Simulation summary

FeCo2Pt (space group Pmmm); DFT-PBEsol; electronic DOS in a window of about ±0.2 eV centered on the Fermi energy: 1.005 states/eV per atom; average band velocity magnitude at EF: 2.931 10⁵ m/s; spin polarization ratio near the Fermi energy: -51.89 %; maximum spin magnetic moment on a single atom: 2.624 μB
ZrSi (space group Cmmm); DFT-PBEsol; volume: 18 Å³ per atom [measured: ZrSi (Cmcm): volume = 17.49 Å³/atom (diffraction)]
GeSn2 (space group P-3m1), at p = 4.5 GPa; GFN1-xTB (tight binding); volume: 28 Å³ per atom
Zn6SSe5 (space group P3m1); PET-MAD-S 1.6 (machine-learned potential); volume: 22 Å³ per atom
SnHfO4 (space group P-421m), +3% [110] uniaxial strain, lateral dimensions fixed; DFT-r2SCAN; electron effective mass: 0.41 m_0
SiGe (space group P21/m), under biaxial strain of +2.4% in the (001) plane; DFT-PBE (remark: doubtful: the gap is so narrow that the bands may be inverted); directionally averaged hole effective mass (harmonic mean): 0.107 m_0
CrTiCN (space group Cm), +2.4% biaxial strain in the (001) plane; revTPSS; electronic DOS in a window of about ±0.4 eV centered on the Fermi energy: 0.255 states/eV per atom; maximum spin magnetic moment on a single atom: 2.049 μB
orthorhombic Cu2GeSe3; DFT-PBEsol; volume: 21 Å³ per atom [measured: Cu2GeSe3 (Cc): volume = 21.48 Å³/atom (293 K, diffraction)]
AlIn2GaAs2Bi2 (space group Pmm2), on the lattice of AlIn2GaAs2Sb2; DFT-PBEsol; mean nearest-neighbor separation: 2.569 Å; Bi-site bond length averaged over the 4 nearest neighbours: 2.738 Å
Mg2CuGeO4 (space group Cm); DFT-r2SCAN; electronic DOS in a window of about ±0.2 eV centered on the Fermi energy: 0.324 states/eV per atom
Fe5Ni (space group P-6m2), with the lattice vectors of Ru5Ni; DFT-PBE; electronic DOS in a window of about ±0.2 eV centered on the Fermi energy: 1.471 states/eV per atom; spin polarization ratio near the Fermi energy: -77.23 %; maximum spin magnetic moment on a single atom: 2.748 μB; ħω_p (directional average): 5.424 eV; in-plane Drude plasma frequency: 5.554 eV; Drude plasma frequency for light polarized along c: 5.155 eV
L12 SnNi3; DFT-PBEsol (remark: doubtful); electronic DOS in a window of about ±0.2 eV centered on the Fermi energy: 0.511 states/eV per atom
NaBeAs (space group P63/mmc); DFT-r2SCAN; incompressibility: 48 GPa
Sc2InGaSe6 (space group P-6m2); DFT-PBEsol; ΔHf: -0.9 eV/atom
MnS (space group Cmc21); DFT-PBEsol (remark: doubtful); electron effective mass: 1.28 m_0
In2GaNAs2 (space group P3m1); PET-OMAD-S (machine-learned potential); volume: 22 Å³ per atom